DFT results

| Formula | Space group | Case | measured | Method | Volume [A^3/atom] |
|---|---|---|---|---|---|
| CuCoTi$_2$ | No. 123 | - | - | DFT (PBEsol) | 13.3 |
| CdInTeSe | P4/mmm | +3% uniaxial strain along [110] | - | DFT (PBEsol) | 26.0 |
| Al$_2$Nb | No. 180 | - | - | PET-OMat-S (machine-learned potential) | 17.0 |
| rutile tungsten dioxide | No. 136 | - | WO2 (P21/c): volume = 11.09 Å³/atom (diffraction) | DFT (PBE) | 11.2 |
| AlCu$_2$Ag | No. 225 | - | - | PET-OMat-S (machine-learned potential) | 14.0 |
| ordered WTiSe$_{0.5}$S$_{0.5}$Te$_3$ | No. 6 | biaxially strained by +1.5% in the (001) plane | - | optB88-vdW | 26.9 |
| SnSi$_4$C$_3$Ge$_2$ | No. 160 | - | - | GFN1-xTB (tight binding) | 15.5 |
| MnMg$_3$O$_4$ | No. 221 | biaxially strained by -1% in the (001) plane | - | rigid-ion Morse (force field) | 9.8 |
| CsRbBr2 | P4/mmm | - | - | PBE+D3(BJ) | 37.9 |
| BiCoZr | No. 216 | +1.5% uniaxial strain parallel to [110] | - | DFT (PBEsol) | 19.4 |
| tantalum nitride (TaN) | No. 186 | - | TaN (P6/mmm): volume = 11.31 Å³/atom (diffraction) | DFT (PBEsol) | 12.8 |
| ordered PdTe$_{0.5}$Se$_{0.5}$S | No. 7 | - | - | LAK | 25.2 |
| AuClTe2 | Cmcm, #63 | 1.5 GPa | AuClTe2 (Cmcm) at ambient pressure: volume = 26.16 Å³/atom (diffraction) | PET-OMat-S (machine-learned potential) | 27.0 |
| Pb$_2$NCl | No. 115 | - | - | PET-OMat-S (machine-learned potential) | 27.3 |
| CsCl-type FeCo | - | pressure: 15 GPa | FeCo (Pm-3m) at ambient pressure: volume = 11.66 Å³/atom (diffraction) | EAM (force field) | 10.6 |
| ScCoNiO4 | Pmc21 | - | - | PBE+U | 11.1 |